carborundum (P-6m2) was studied in LDA, where its volume per atom equals 13 Å3/atom. In the lab, SiC (R3m) shows a volume of 10.35 Å³/atom (diffraction).
MgAgCl3 (P-31m) (+2.4% biaxial strain in the (11-20) plane) was studied in r2SCAN, where its a equals 6.716 Å, its unit-cell edge length c equals 6.250 Å, its density ρ equals 3.311 g/cc, its average nearest-neighbor distance equals 2.502 Å, its minimum first-shell coordination distance d_min of Cl equals 2.496 Å and its longest Cl bond length in the first coordination shell equals 2.543 Å.
Within MS2, SnAuLa (F-43m) is found to have a volume per atom of 27 Å3/atom.
Within r2SCAN, rutile titania (applied [110]–[001] shear of +3.6%) is found to have a relative permittivity ε_r (electronic contribution, averaged over directions) of 7.008 and a polarization-averaged long-wavelength refractive index of 2.647. In experiments on unstrained TiO2 (P42/mnm), the electronic permittivity is 6.34 (average over crystal directions). In experiments on unstrained TiO2 (rutile, P42/mnm), the refractive index is 2.9 (larger of the two principal indices).
Within LDA, Al2PAs (P21/m) is found to have an aggregate shear-wave velocity V_S of 3.618 km s⁻¹, an elastic Debye temperature θ_D of 428.7 K and a harmonic mean of the directional hole effective masses of 0.206 m0.
NbBS (R-3m) was studied in rVV10, where its E_form equals -1.0 eV/atom.
Within PBEsol, Mg3Zn3Se5Te (P3m1) is found to have a softest optical mode frequency at q = 0 (negative if unstable) of 24.49 1/cm.
Within PBEsol, Mg4LaCa (Immm) is found to have a D(E) averaged from about 0.2 eV below to about 0.2 eV above E_F of 0.944 states/eV per atom, a G_H of 15.70 GPa, a Young's modulus (Voigt–Reuss–Hill average) of 40.14 GPa, a Poisson's ratio ν_H in the Hill approximation of 0.279, a v_L (polycrystal) of 4.330 km s⁻¹ and an aggregate shear-wave velocity V_S of 2.398 km s⁻¹.
magnesium aluminum oxide spinel (Fd-3m) (uniaxial ε_[111] = -4.5%, ε_⊥ = 0) was studied in PET-OMat-S (machine-learned potential), where its strain energy equals 23.82 meV atom⁻¹ and its uniaxial tensile stress (negative in compression) equals -17.98 GPa.
ZnSnF6 (R-3) (-3% biaxial strain in the (0001) plane) was studied in r2SCAN, where its a equals 4.985 Å, its unit-cell edge length c equals 14.20 Å, its density ρ equals 4.858 g/cc, its average nearest-neighbor distance equals 1.979 Å, its minimum first-shell coordination distance d_min of Zn equals 2.017 Å and its longest Zn bond length in the first coordination shell equals 2.017 Å. In the lab, unstrained ZnSnF6 (R-3) shows a = 5.216, c = 13.801 Å (diffraction).
Within r2SCAN, Al4Ga3InAs8 (R3m) (in the InGa3Al4P8 lattice) is found to have a softest optical mode frequency at q = 0 (negative if unstable) of 27.30 1/cm.
Within r2SCAN, In2CuPSe2 (I-4m2) is found to have an E_form of -0.5 eV/atom.
Ga2ZnInBa (F222) was studied in r2SCAN, where its volume per atom equals 24 Å3/atom.
Within PBEsol, Ga3PNSb (Cm) is found to have an E_form of 0.0 eV/atom.
Within LDA, PdSnSe4 (C2/m) is found to have a volume per atom of 22 Å3/atom.
Within PET-OMAD-S (machine-learned potential), SnGeSi4 (P3m1) is found to have a G_H of 35.93 GPa, a Young's modulus (Voigt–Reuss–Hill average) of 92.40 GPa, a second-order elastic constant C11 of 125.5 GPa, a second-order elastic constant C12 of 46.97 GPa, a second-order elastic constant C13 of 41.20 GPa and a second-order elastic constant C33 of 137.8 GPa.